- MoCu3Se4 (space group P-43m, #215), P_Se defect, 1 out of 16: HSEsol electronic density of states near the Fermi level (within about 0.4 eV) 0.485 states/eV per atom
- BeNa2SiSe4 (space group I-4, #82): PET-OMat-S (machine-learned potential) average volume per atom 24.2 Å³ per atom
- Heusler Co2FeSi, Rh_Co defect, 1 out of 16: HSEsol electronic density of states near the Fermi level (within about 0.4 eV) 0.114 states/eV per atom, spin polarisation of the electronic states near the Fermi level 99.51 %, total magnetization of the cell 48 μB, largest single-site spin moment (m_max) 3.328 μB
- Co4In4Sn2BiSb (space group Pm): r2SCAN meta-GGA average volume per atom 19.8 Å³ per atom
- RhPtAl2 (space group Cmmm, #65), neutral Rh_Pt defect, supercell size: 32 atoms: SCAN+rVV10 electronic density of states near the Fermi level (within about 0.4 eV) 0.279 states/eV per atom
- Co2PtNi2Al5, (101) film, about 8 Å thick (on the ordered crystal's own axes), with Si for the outermost Al: r2SCAN meta-GGA net spin moment 0.23 Bohr magnetons per atom
- Sc5Sb3PSe (space group Cm, #8): r2SCAN meta-GGA E_f -1.36 eV atom⁻¹
- Al4PAsSb2 (space group R3m, #160), neutral v_Al defect (next to 1 P and 3 Sb), supercell size: 32 atoms: DFT-LDA (remark: doubtful) total magnetization of the cell 0.175 μB, largest single-site spin moment (m_max) 0.034 μB
- Cs4Ca2Cl4I3Br (space group Amm2, #38): PET-OMAD-S (machine-learned potential) bulk modulus B0 16 GPa
- (010) RbAgH2Br4 surface (space group I222, #23), film thickness 8.1 Å: PET-OMat-S (machine-learned potential) (remark: doubtful: the cells may differ in a second way, such as a distortion that only some of them made, so their differences needn't come from the stated change) γ_surf 0.01 J/m2
- Y2ZnIn (space group P4/mmm): DFT (PBEsol) E_f -0.47 eV atom⁻¹
- TaW2MoN4 (space group P-6m2), (11-20) surface, 5.7 Å film: DFT (PBEsol) electronic density of states near the Fermi level (within about 0.2 eV) 0.568 states/eV per atom
- cubic CsCdCl3 (space group Pm-3m), neutral Cd vacancy, 40-atom cell: DFT-LDA theoretical maximum gap around the Fermi energy 2.196 eV, theoretical HOMO-LUMO gap 0.000 eV [experiment: undoped CsCdCl3 (P63/mmc): optical gap 4.75 eV (optical absorption)]
- NaAg3ZrSe4 (space group P-43m), neutral Se-on-Ag antisite, 36-atom cell: r2SCAN meta-GGA theoretical maximum gap around the Fermi energy 1.344 eV, theoretical HOMO-LUMO gap 0.145 eV
- NaAlP2Se6 (space group C2), sheet, 2 layers: HSE06+D3 energy of cleavage 0.20 J/m2
- CoPt5 (space group Cmmm, #65): N12 net spin moment 0.58 Bohr magnetons per atom
- Nb2Te3Se3 (space group Pm, #6): HSE06+D3(BJ) (remark: doubtful: it includes the strain energy of another functional's geometry) energy relative to the composition-weighted average of NbTe3 and NbSe3 in their P21/m forms 16.68 meV atom⁻¹
- Ga4Al3P3As4 (space group R3m, #160): DFT (PBEsol) bulk modulus B0 77 GPa
- stannite-type Cu2CoSnSe4, Hg_Cu defect, 1 out of 8: PBEsol+DMFT long-time d-shell moment in the paramagnet (maximum over sites) 2.815 μB, maximum equal-time d-shell moment 2.868 μB
- Cd3HgSe4 (space group Pm, #6), P_Se defect (site 3 of 4), x_P = 25%: HSE06 hybrid DFT theoretical maximum gap around the Fermi energy 0.835 eV, theoretical HOMO-LUMO gap 0.000 eV
- (001) Sr3SiO surface (space group Pnma, #62), film thickness 10.6 Å: HSE06 hybrid DFT avg. NN distance rNN 2.632 Å, z_max − z_min of the slab's atomic positions 9.681 Å, minimum interatomic distance 2.433 Å
- (001) Au4Al surface (space group P213, #198), film thickness 6.9 Å: r2SCAN meta-GGA E_vac − EF 4.83 eV
- (110) Sc5Zn4Al surface (space group P4/mmm, #123), film thickness 9.3 Å: HSE06 hybrid DFT theoretical energy gap 0.00 eV
- WSi (space group P4/nmm), (101) surface, 11.0 Å film: DFT (PBEsol) electronic density of states near the Fermi level (within about 0.2 eV) 0.352 states/eV per atom